Calculations on the (010) surface plane of GaAl3N4 [Cm] (film 4.7 angstroms in thickness) with HSE06@PBE yield an ionization energy of 6.28 eV.
Calculations on the (11-20) surface plane of InGa2As3 [P3m1] (film 8.2 angstroms in thickness) with GGA-PBEsol yield an ionization energy of 4.98 eV.
With HSE06@PBE, we obtain for a free-standing 2D crystal of W2Se3S [Cm] (2 layers thick) (remark: doubtful) an ionization energy of 5.51 eV.
With PBE0@PBE, we obtain for the (10-10) surface plane of YF3 (yttrium trifluoride) [P-3m1] (film 17.0 angstroms in thickness) an ionization energy of 11.17 eV.
With GGA-PBEsol, we obtain for the (110) surface of Sc3InAlN5 [I4mm] (6.7 Å film) an ionization energy of 3.90 eV.
With GGA-PBEsol, we obtain for the (110) surface plane of GeSe2 (germanium diselenide) [I-42d] (film 10.7 angstroms in thickness) an ionization energy of 6.13 eV.
With HSE06@PBE, we obtain for a sheet of Sn4SSe2Te [Pm] (1 layer) (remark: doubtful) an ionization energy of 4.63 eV.
With DFT-LDA, we obtain for a sheet of 3R-MoS2 [R3m] (4 layers) (remark: doubtful) an ionization energy of 5.27 eV. In experiments on MoS2 (2H monolayer, P63/mmc), the ionisation energy is 6.02 eV (monolayer, UPS).
Calculations on the (11-20) surface plane of HgMg3S3Se [P3m1] (film 10.3 angstroms in thickness) with WC yield an ionization energy of 5.74 eV.
With GGA-PBEsol, we obtain for a slab cut parallel to the (11-20) plane of ScInN2 (around 7 angstroms thick, outermost scandium swapped out for yttrium) an ionization energy of 4.21 eV.
With HSE06@PBE, we obtain for a sheet of AsSbI6 [R3] (1 layer) an ionization energy of 6.39 eV.
With r²SCAN, we obtain for the (010) surface of CsGeBr2Cl [Cm] (4.0 Å film) an ionization energy of 6.06 eV.
With GGA-PBEsol, we obtain for the (110) surface plane of zinc-blende aluminum nitride (film 9.3 angstroms in thickness) an ionization energy of 5.75 eV. Measurements on AlN (P63mc) find an ionisation energy of 9.5 eV (air-exposed epitaxial film, unchanged after sputter and anneal, synchrotron ARUPS).
Calculations on the (010) surface of SnGe2Te3 [Cm] (8.6 Å film) with r²SCAN yield an ionization energy of 4.87 eV.
With GGA-PBE, we obtain for the (010) surface plane of wurtzite-derived magnesium germanium nitride (film 10.0 angstroms in thickness) an ionization energy of 5.48 eV.
With LAK, we obtain for the (11-20) surface plane of wurtzite aluminum antimonide (film 6.5 angstroms in thickness) an ionization energy of 5.23 eV. In the lab, AlSb (F-43m) shows an ionisation energy of 5.2 eV.
With HSEsol, we obtain for a free-standing 2D crystal of TiS3 (titanium trisulfide) [P21/m] (1-layer-thick film) an ionization energy of 5.88 eV.
With GGA-PBE, we obtain for the (110) surface plane of sinoite (disilicon dinitride oxide) (film 18.9 angstroms in thickness) an ionization energy of 6.70 eV.
With DFT-LDA, we obtain for the (100) surface of alpha-cristobalite SiO2 [P41212] (10.0 Å film) an ionization energy of 7.78 eV. As measured, SiO2 (amorphous) has an ionisation energy of 9.4 eV.
With GGA-PBEsol, we obtain for a free-standing 2D crystal of Sn2ZrPtS4Se4 an ionization energy of 5.88 eV.
With GGA-PBEsol, we obtain for a slab cut parallel to the (110) plane of SnPtTe4 (~11 Å slab cut parallel to {100} of the cubic parent structure, with Hf occupying the outermost Pt sites) an ionization energy of 4.91 eV.
With HSE06@PBE, we obtain for the (010) surface of Ga5AlP6 [Cm] (17.3 Å film) an ionization energy of 5.82 eV.
With DFT-LDA, we obtain for the (11-20) surface of InAl2P2As [P3m1] (4.0 Å film) an ionization energy of 6.05 eV.
With r²SCAN, we obtain for a (110) film of MgSiN2 (about 10 Å thick (on the ordered crystal's own axes)) an ionization energy of 5.54 eV.